Simulation summary

We ran optB86b-vdW on trigonal TaMoTe2S2 (P-3m1, trigonal) and found that its formation energy is -0.67 eV atom⁻¹.
We ran DFT (PBEsol) on orthorhombic RhBi (Cmcm, orthorhombic) and found that its theoretical density is 13.18 g/cm^3, its ΔE vs. competing phases is 80 meV atom⁻¹ and its density of states at the Fermi level is 0.70 per eV per atom. Experimentally, RhBi (P63/mmc) has a density of 12.5 g/cm³ (powder, 293 K, annealed at 250 C, immersion in CCl4).
We ran DFT (r2SCAN) on hexagonal Y3Co8Ge(10-11) (P63/mmc, hexagonal) and found that its E_surf is 1.70 J/m^2.
When monoclinic Cs4Sn2Te7 (C2, monoclinic) is calculated with r2SCAN+rVV10, the mean atomic volume is 46.3 Å³/atom.
When tetragonal LiPa3O8 (I4/mmm, tetragonal) is calculated with DFT (r2SCAN), the EST(h⁺) is 0.19 eV and the position of the hole polaron level relative to the valence band edge is 0.92 eV.
We ran DFT (r2SCAN) on orthorhombic Sc4Zr2Ti3Al19 (Pmmm, orthorhombic) and found that its mean atomic volume is 17.1 Å³/atom.
When orthorhombic Cd3BeO4 (Pmn21, orthorhombic) is calculated with hybrid DFT (HSE06), the calculated minimum direct band gap is 1.84 eV.
We ran DFT (r2SCAN) on the (331) surface of LiRuAl2 (Fm-3m) and found that its work function Φ is 3.97 eV.
We ran DFT (r2SCAN) on tetragonal Fe4NiAu2 (I4/mmm, tetragonal) and found that its theoretical density is 11.87 g/cm^3, its ΔE vs. competing phases is 73 meV atom⁻¹, its cohesive energy is 4.28 eV atom⁻¹ and its density of states at the Fermi level is 0.79 per eV per atom.
When cubic NiCu3Al4 (Im-3m, cubic) is calculated with DFT (r2SCAN), the mean atomic volume is 12.6 Å³/atom.
When rhombohedral CsDySe2 (R-3m, rhombohedral) is calculated with the free ion's multiplets, the theoretical free-ion effective moment per f ion at 300 K is 10.6 μB.
When Ta2FeOsAl2 (Cmcm) is calculated with DFT (r2SCAN), the rms electron velocity at the Fermi level is 2.24 10⁵ m/s, the a-axis plasma energy ħω_p is 2.38 eV, the plasma frequency for light polarized along b is 2.39 eV and the plasma frequency for light polarized along c is 2.45 eV.
When hexagonal Pt2BiSb (P-6m2, hexagonal) is calculated with r2SCAN+rVV10, the bulk modulus is 134 GPa.
We ran DFT (r2SCAN) on tetragonal PtTi4O10 (I41/a, tetragonal) and found that its rigidity modulus is 62 GPa and its Young's modulus is 168 GPa.
When trigonal Bi2S (P-3m1, trigonal) (compare: mixture) is calculated with BEEF-vdW against the same mixture (remark: relaxed again to a c axis 7% longer than its try's), the BEEF-vdW decomposition energy ΔEd (compound minus competing-phase mixture) is 40 meV atom⁻¹.
When orthorhombic SrCa2ONF (Pnma, orthorhombic) is calculated with hybrid DFT (HSE06), the calculated minimum direct band gap is 3.34 eV, the calculated E_gap with SO coupling is 3.34 eV, the theoretical density is 3.77 g/cm^3 and the ΔE vs. competing phases is 43 meV atom⁻¹.
We ran DFT (r2SCAN) on tetragonal Ba4Zn2O (P4/nmm, tetragonal) and found that its rigidity modulus is 15 GPa and its Young's modulus is 37 GPa.
When tetragonal Cs2KCa2F7 (I4/mmm, tetragonal) is calculated with r2SCAN+rVV10, the rigidity modulus is 20 GPa and the Young's modulus is 52 GPa.
We ran r2SCAN+rVV10 on monoclinic Ga3BN4 (Cm, monoclinic) and found that its formation energy is -0.63 eV atom⁻¹.
When hexagonal Sr3(BO3)P (P63/mmc, hexagonal) is calculated with the study of doping limits (r2SCAN+rVV10, against HSE06's band edges), the lowest Fermi level attainable by p-type doping, referenced to the VBM is -0.01 eV.
We ran hybrid DFT (HSE06) on cubic dilithium oxide (Fm-3m, cubic) and found that its calculated energy gap is 6.65 eV. As measured, it has a band gap of 8.0 eV.
When monoclinic Ag3Mg2O2(AsO4) (Cm, monoclinic) is calculated with DFT (r2SCAN), the bulk modulus is 78 GPa.
We ran DFT (r2SCAN) on trigonal La7Ti8Sb8O45(BO3) (P3, trigonal) and found that its theoretical density is 5.27 g/cm^3, its ΔE vs. competing phases is 47 meV atom⁻¹ and its cohesive energy is 5.91 eV atom⁻¹.
When cubic CrZn12 (Im-3, cubic) (no spin) is calculated with DFT (r2SCAN), the formation energy is 0.14 eV atom⁻¹.